Mn3Sn (P63/mmc) / HISS / theoretical band gap Eg 0.00 eV
Cd2HfO6Ti (R3) / HSE06 / theoretical band gap Eg 4.65 eV
Ba2CoHgO4 (P2/m) / LDA+U / theoretical band gap Eg 1.17 eV
CrN (I4/mmm), +2% biaxial strain in the (110) plane, other dimensions held / r2SCAN / theoretical band gap Eg 0.00 eV
Hf2FeZn (P4/mmm) / LDA / theoretical band gap Eg 0.00 eV
Ba2CoNPt (P4/mmm), at 2 GPa / r2SCAN / theoretical band gap Eg 0.00 eV
delafossite CuInO2 (R-3m) / r2SCAN+D3(BJ)+SOC / theoretical band gap Eg 0.69 eV
HfIn2O7Si (Cm), +1.6% uniaxial strain along [001], other dimensions held / GW (G0W0 from HSE06) / theoretical band gap Eg 5.17 eV
AuLiO4Sr2 (P4/mmm), +1% biaxial strain in the (001) plane / mBJ / theoretical band gap Eg 2.67 eV
S4SnTe (P-1) / HSE06+D3(BJ) / theoretical band gap Eg 1.50 eV
AsS (C2/c), at 3 GPa / M11 (remark: doubtful: differences from other cells or methods may come from unequal k-meshes, smearings or other settings) / theoretical band gap Eg 6.19 eV; vs experimental value: AsS (P21/c) at ambient pressure: band gap = 2.4 eV (single crystal, photoconductivity threshold)
AuNa3S2 (R32) / HSE06 / theoretical band gap Eg 2.79 eV
Mg4NiRhPd2Sb4 (I222), on the lattice of Mg4NiRhCo2Sb4 / HSE06 / theoretical band gap Eg 0.00 eV
InNiPd3Sn (P3m1) / SCAN / theoretical band gap Eg 0.00 eV
AsCu3S3Se (Aem2) / vdW-DF2 / theoretical band gap Eg 0.00 eV
AgNCO (Pm), Pm order with 0% unlike pairs / rVV10 / theoretical band gap Eg 0.00 eV